Computed values

Be2SiO4 (R-3)
functional: B3LYP
elastic constant C33: 396 GPa
elastic constant C44: 94.6 GPa
elastic constant C66: 98.5 GPa
experiment: C33 391 GPa (phenacite, single crystal, 298 K), C44 91.4 GPa (phenacite, single crystal, 298 K)

rock-salt LaTe (Fm-3m)
functional: r2SCAN+rVV10
elastic constant C33: 155 GPa
elastic constant C44: 9.2 GPa
elastic constant C66: 9.2 GPa

B2 YMg (Pm-3m)
functional: RPBE
elastic constant C33: 51.7 GPa
elastic constant C44: 37.6 GPa
elastic constant C66: 37.6 GPa
experiment: C44 39 GPa

Au (Fm-3m)
functional: PBE+D3
elastic constant C33: 182 GPa
elastic constant C44: 36.6 GPa
elastic constant C66: 36.6 GPa
experiment: C44 42 GPa (cubic, single crystal, 296.5 K)

Y3Ga5O12 (Ia-3d)
functional: vdW-DF3-opt2
elastic constant C33: 268 GPa
elastic constant C44: 87.5 GPa
elastic constant C66: 87.5 GPa
experiment: C44 95.52 GPa (garnet, single crystal)

L12 CoPt3
functional: r2SCAN+D4
elastic constant C33: 348 GPa
elastic constant C44: 122 GPa
elastic constant C66: 122 GPa
experiment: C44 102 GPa (L12 ordered (Cu3Au type), single crystal, 300 K, inelastic neutron scattering)

rutile SnO2 (P42/mnm)
functional: r2SCAN+D4
elastic constant C33: 443 GPa
elastic constant C44: 101 GPa
elastic constant C66: 209 GPa
experiment: C33 449.6 GPa (cassiterite (rutile structure), 298 K), C44 103.1 GPa (cassiterite (rutile structure), 298 K), C66 207.4 GPa (cassiterite (rutile structure), 298 K)

FeV2O4 (Fd-3m)
functional: r2SCAN+D3
remark: D3 may have made this false
elastic constant C33: 292 GPa
elastic constant C44: 70.2 GPa
elastic constant C66: 70.2 GPa